hexagonal SrMg5 (#191), treated as non-magnetic / r2SCAN+rVV10 / volume 27.7 A^3/atom
rhombohedral Sr6CaHf(BO3)6 (#148) / r2SCAN / ε∞ (r2SCAN) 3.04
tetragonal Cu2MgSnTe4 (#121) / HSE06 / computed smallest valence-to-conduction band separation at the same k-point 0.91 eV / bandgap calculated with spin–orbit coupling (SOC) 0.69 eV
half-Heusler TaRhSn / r2SCAN / bulk modulus B 181 GPa
hexagonal La3Pd2Cu3 (#189), (21-31) face / r2SCAN / surface energy 0.91 J/m²
rhombohedral Ti13Co8Al9 (#160) / r2SCAN / bulk modulus B 153 GPa
triclinic Y8Sc7CrO24 (#2), (201) face / r2SCAN / surface energy 1.44 J/m²
magnesite (MgCO3) (R-3c) / HSE06 / volume 9.3 A^3/atom; vs expt.: volume 9.29 Å³/atom (diffraction)
CuGeO3 (P-1), (101) surface / r2SCAN+U+rVV10 / surface energy 1.06 J/m²
ZrCoGa5 (P4/mmm) / r2SCAN+rVV10 / magnetic moment 0.00 μ_B/atom
trigonal Hf6N (#163), (11-22) face / r2SCAN (remark: on (11−22), with the saddle 0.88 eV below the gas) / r2SCAN H2O(g) dissociative chemisorption barrier 0.00 eV
Ni2GeSi (P21/m), (10-1) surface, no spin / r2SCAN / workfunction 4.99 eV
monoclinic Zn15NbO16 (#8) / r2SCAN / max. atomic moment 0.89 μB / net magnetization 0.00 T / magnitude of the spin polarization at the Fermi level 0.00 %
monoclinic ditungsten trinitride (W2N3) (#8) / r2SCAN+rVV10 / shear modulus 201 GPa / Young's modulus 490 GPa
tetragonal YC2 (I4/mmm) / r2SCAN+rVV10 / D_calc 4.53 g/cm³ / decomposition energy (negative if stable) 49 meV atom⁻¹ / E_coh per atom 6.97 eV per atom / D(EF) 0.24 per eV per atom; vs expt.: density 4.528 g/cm³ (CaC2 type), cohesive energy 6.81 eV per atom (tetragonal, atomization energy from thermochemical data at 298 K)
rhombohedral Lu15Bi16ZrO48 (#146) / r2SCAN / D_calc 9.30 g/cm³ / decomposition energy (negative if stable) 67 meV atom⁻¹ / E_coh per atom 5.56 eV per atom / D(EF) 0.10 per eV per atom
rhombohedral La2Th2C3 (#166) / r2SCAN / γ (most stable face and termination) 0.44 J/m² / Φ (lowest-energy face, lowest-energy termination) 3.39 eV
trigonal MgGeTeO6 (#149), (0001) face / r2SCAN+rVV10 / ionisation energy 6.98 eV
NiRu5Al6 (Immm) / r2SCAN / volume 13.0 A^3/atom
orthorhombic Ca2CdSb2 (#62) / r2SCAN / bulk modulus B 32 GPa
monoclinic Sb3O2F5 (#13) / r2SCAN+rVV10 / volume 16.3 A^3/atom; vs expt.: volume 16.76 Å³/atom (diffraction)
orthorhombic CuPSe (#62) / r2SCAN+rVV10 / D_calc 5.03 g/cm³ / decomposition energy (negative if stable) 6 meV atom⁻¹ / E_coh per atom 3.64 eV per atom / D(EF) 0.19 per eV per atom
tetragonal Nb5S4 (#87) / r2SCAN+D4 / heat of formation -1.05 eV per atom
rhombohedral HgSbAs (#160) / r2SCAN+rVV10 / heat of formation 0.07 eV per atom